Calculated properties

Compound, Symmetry, System, Functional, Remark, Result, experiment
ordered Mg0.5Cd0.5Se, "R3m, no. 160", -1% equibiaxial strain in (10-10), PBE0@PBE, -, theoretical E_gap 2.7 eV, -
ordered CoGa0.5Al0.5, "P4/mmm, no. 123", +1.6% equibiaxial strain in (100), PBEsol, -, volume 12 Å^3/atom, -
TiGeC2, P3m1, -, PBEsol, -, mass density 4.803 g/cc; average nearest-neighbor distance 1.999 angstrom; unit cell dimension a 3.316 angstrom; c-axis lattice parameter 5.247 angstrom; average of the 4 shortest interatomic distances from the Ge site 2.002 angstrom, -
SiSe2, "P6_222, no. 180", -, LDA, -, hole effective mass (harmonic mean over directions) 0.777 m_e, -
ordered Ca0.5Sr0.5ZrO3, "P4/mmm, no. 123", -, LDA, -, volume 14 Å^3/atom, -
Ba2HfZrO6, Fm-3m, "+1% biaxial strain in the (001) plane, other dimensions held", PBEsol, -, energy difference ΔE with respect to the unstrained lattice 3.371 meV/atom; mean in-plane stress σ_∥ (positive = tensile) 3.940 GPa, -
TiSi2C2Sn, "P3m1, no. 156", -, rev-vdW-DF2, -, D(E) averaged from about 0.2 eV below to about 0.2 eV above E_F 0.483 states/eV per atom, -
AlB3N4, "P-6m2, no. 187", -, LDA, -, formation energy from the elements -0.9 eV/atom, -
HfVN2, "P-6m2, no. 187", -, PBEsol, -, softest optical mode frequency at q = 0 (negative if unstable) 190.7 1/cm, -
SiNi3, "Pm-3m, no. 221", -, SevenNet-l3i5 (machine-learned potential), -, formation energy from the elements -0.5 eV/atom, formation enthalpy -149 kJ/mol (298 K)
ordered In0.5Ga0.5AlO3, "R3, no. 146", -2.4% equibiaxial strain in (0001), PBE, -, theoretical E_gap 3.4 eV, -
CuZr, Pm-3m, -, PBEsol, -, unit cell dimension a 3.225 angstrom; mass density 7.660 g/cc; average nearest-neighbor distance 2.793 angstrom, "a = 3.262 Å (experimental value quoted from Pearson's handbook); CuZr (amorphous, metallic glass): density 7.33 g/cm³"
γ-GeTe, "Pnma, no. 62", -, r²SCAN+rVV10, -, volume 27 Å^3/atom, GeTe (Fm-3m): volume 27.27 Å³/atom (diffraction)
Ge2SiN4, "R3m, no. 160", "+1.5% (0001) biaxial strain, out-of-plane dimension fixed", PBE, -, effective mass of electrons 0.40 m_e, -
AgCuAs2S2, "Pmn2_1, no. 31", -1% equibiaxial strain in (010), PBE, -, D(E) averaged from about 0.4 eV below to about 0.4 eV above E_F 0.089 states/eV per atom; energy difference ΔE with respect to the unstrained lattice 1.302 meV/atom; mean in-plane stress σ_∥ (positive = tensile) -0.904 GPa, -
B1 CdSe, -, -, PW91, -, volume 23 Å^3/atom, CdSe (P63mc): volume 28.05 Å³/atom (diffraction)
MgTe, "Fm-3m, no. 225", under 3 GPa, LDA, -, enthalpy difference with respect to wurtzite -108.1 meV/atom, -
ZnSiO3, C2/m, -, PBE, doubtful, hole effective mass (harmonic mean over directions) 1.139 m_e, -
WCoNi2Si8, "P4mm, no. 99", -, PET-OMat-S (machine-learned potential), -, volume 14 Å^3/atom, -
AlBNP, "P-6m2, no. 187", under 1 GPa, PBEsol+D3(BJ), -, volume 14 Å^3/atom, -
ordered Mg0.4Cd0.6S0.8Se0.2, "Imm2, no. 44", -, PET-OMat-S (machine-learned potential), -, isotropic shear modulus μ (Hill approximation) 36.87 GPa; Young's modulus (Voigt–Reuss–Hill average) 93.91 GPa, -
Sc2InGaN4, P3m1, P3m1 order with 30% unlike pairs, PBE, -, mass density 4.810 g/cc; average nearest-neighbor distance 2.067 angstrom; unit cell dimension a 3.480 angstrom; c-axis lattice parameter 21.76 angstrom, -
ordered Hf0.25Zr0.25Ti0.5O2, "C2/m, no. 12", +1% equibiaxial strain in (100), PBEsol, -, hole effective mass (harmonic mean over directions) 2.001 m_e; energy difference ΔE with respect to the unstrained lattice 2.070 meV/atom; mean in-plane stress σ_∥ (positive = tensile) 3.055 GPa, -
Sc3BN4, "Cmc2_1, no. 36", -, LDA, -, volume 11 Å^3/atom, -
ordered Hf0.5Ti0.5TaSi2, "Pmmm, no. 47", under 20 GPa, PBE, -, D(E) averaged from about 0.2 eV below to about 0.2 eV above E_F 0.452 states/eV per atom, -
wurtzite SnC, P63mc, +0.75% biaxial strain in the (0001) plane, PBE, -, unit cell dimension a 3.617 angstrom; c-axis lattice parameter 5.866 angstrom; mass density 6.530 g/cc; average nearest-neighbor distance 2.210 angstrom; shortest C–neighbor distance in the first coordination shell 2.210 angstrom; longest C–neighbour distance in the first coordination sphere 2.211 angstrom, -
GeSi7C7Sn, P3m1, -0.5% uniaxial strain along [0001], PBEsol, -, volume 12 Å^3/atom, -
SiO2, P6222, +2% biaxial strain in the (10-10) plane, HSE06@PBE, -, theoretical E_gap 7.4 eV, "unstrained SiO2 (amorphous, fused silica): band gap 8.9 eV"
Ba3SnTi2O9, "P4/mmm, no. 123", under 8 GPa, MACE-MPA-0 (machine-learned potential), -, volume 13 Å^3/atom, -
ordered Ta0.75Nb0.25C, "C2/m, no. 12", "+3% (001) biaxial strain, out-of-plane dimension fixed", LDA, -, D(E) averaged from about 0.2 eV below to about 0.2 eV above E_F 0.348 states/eV per atom; energy difference ΔE with respect to the unstrained lattice 49.45 meV/atom; mean in-plane stress σ_∥ (positive = tensile) 22.63 GPa, -
LaTaO4, P2/c, +0.5% uniaxial strain along [001], BLYP, -, theoretical E_gap 4.0 eV, -
ordered NbReSe3.5Te0.5, "Pm, no. 6", -1.5% equibiaxial strain in (001), PBE+D3(BJ), -, volume 20 Å^3/atom, -